compound; space group; case; functional; remark; result; lab value
CdZnHf4O10; Amm2; -; r2SCAN; -; E_f -3.2 eV per atom; -
SiC; P3m1; +3% uniaxial strain along [0001]; PBE; -; hole effective mass (harmonic mean over directions) 0.614 m_0; unstrained SiC (α, hexagonal, P63mc): hole mass = 1 m_e
PI3; R-3; -1% uniaxial strain along [1-100]; LDA; doubtful: this method may have relaxed the cell to another structure than the given one; "strain energy 0.440 meV/atom; σ_uniaxial (tensile > 0) -0.426 GPa"; -
Cu₄AlVO₆; F222; -; PBE; -; "crystal density 5.919 g/cm3; mean NN distance 2.000 Å; unit-cell parameter a 5.790 Å; unit-cell parameter b 9.657 Å; unit-cell edge length c 17.18 Å; average of the 6 shortest interatomic distances from the Cu site 2.275 Å"; -
Cu₄TiS₄; I-42m; -; optB88-vdW; -; electron effective mass m* 0.80 m_0; -
titanium dioxide; Pca2₁; keeping the HfO₂ lattice; r2SCAN+rVV10; -; theoretical band gap 2.2 eV; unstrained TiO2 (phase not stated): band gap = 3.0 eV (bulk)
ordered GaAs₀.₂₅P₀.₇₅; P-43m; -; PBE; without LO-TO splitting; highest phonon wavenumber at q = 0 (without LO–TO splitting) 338 cm⁻¹; -
Ni₂In₃; P-3m1; -; LDA; -; volume per atom 17 A^3/atom; volume = 17.65 Å³/atom (diffraction)
Li2CaSiO4; I-42m; at 7.5 GPa; PBE; -; electron effective mass m* 0.51 m_0; -
Tl₄HfSnF₁₂; P-3m1; -; PBE; doubtful: it includes the strain energy of another functional's geometry; E_f -2.6 eV per atom; -
Sc₃PO₇; R3m; keeping the Ga₃PO₇ lattice; PBEsol+U; -; theoretical band gap 5.1 eV; -
Li₂Fe₃TeO₈; P6₃mc; -; PBEsol; -; theoretical band gap 0.0 eV; -
VSi; Pnma; -; PBE+D2; doubtful: it includes the strain energy of another functional's geometry; E_f -0.5 eV per atom; -
KMn₄Fe₃O₁₂; Im-3; -; PBE+U; -; E_f -1.7 eV per atom; -
Pr2NiTiO6; Fm-3m; at 12 GPa; PBEsol; doubtful; net spin moment 0.4 Bohr magnetons per atom; -
CuBiSe2; R3m; -; AM05; -; volume per atom 27 A^3/atom; -
bismuth telluride; R-3m; +1.6% equibiaxial strain in (0001); HSE06@PBE; -; theoretical E_g^dir 0.435 eV; unstrained Bi2Te3 (R-3m): smallest direct gap = 0.18 eV
TaSiC₂; P3m1; -; PBE; -; electronic DOS in a window of about ±0.2 eV centered on the Fermi energy 0.283 states/eV per atom; -
ordered Sn₀.₂₅Ge₀.₃₇₅Si₀.₃₇₅; Cm; ε = +1% along [100], all other strain components zero; PBE; -; "mean NN distance 2.491 Å; shortest center-to-vertex distance in the Ge coordination polyhedron 2.399 Å; maximum first-shell Ge–neighbour separation r_max 2.682 Å"; -
Ga₂AlP₃; Imm2; -; GFN1-xTB (tight binding); -; energy relative to the Cm ordering with 39% unlike pairs -9.315 meV/atom; -
Al₃NPAs; P3m1; ε = +1.5% along [0001], all other strain components zero; HSE03; -; theoretical band gap 0.0 eV; -
PtVSi; F-43m; -; PET-OMat-S (machine-learned potential); -; volume per atom 16 A^3/atom; -
InBeAs; P63/mmc; -; PBE; -; E_f 0.0 eV per atom; -
NbS₂Cl₂; -; freestanding sheet; PBEsol; -; electron effective mass m* 1.14 m_0; -
ordered In₂S₁.₅Te₁.₅; C2/m; -; PBE+D3(BJ); -; E_f -0.4 eV per atom; -
HfTiRu₂O₈; P2/m; ε_[100] = -1.2%, uniaxial; PBE; -; volume per atom 11 A^3/atom; -
Pb₃ZrTi₂O₉; Pm; ε_[010] = -0.5%, uniaxial; PBEsol; -; "maximum first-shell Zr–neighbour separation r_max 2.106 Å; average lateral strain 0.295 %"; -
Cs₂CuBiBr₆; P4/mmm; keeping the Cs₂CuBiI₆ lattice; PBEsol; -; "mean NN distance 3.084 Å; average of the 2 shortest interatomic distances from the Br site 2.952 Å"; -
Hf₂TaNbC₄; C2/m; -; BLYP; doubtful: it includes the strain energy of another functional's geometry; E_f -0.9 eV per atom; -
WMo₃Se₄Te₄; P3m1; -; LDA; doubtful: it includes the strain energy of another functional's geometry; E_f -0.4 eV per atom; -
wurtzite indium nitride; P6₃mc; +3% equibiaxial strain in (0001); MACE-MPA-0 (machine-learned potential); -; lowest zone-center optical phonon frequency (negative if imaginary) 94.07 cm⁻¹; -
nickel tantalate; P-1; +2% equibiaxial strain in (001); PBE; -; largest local magnetic moment (spin contribution) 1.599 μB; unstrained NiTa2O6 (P42/mnm): ordered moment = 1.6 μB (for Ni, 1.5 K, neutron powder diffraction)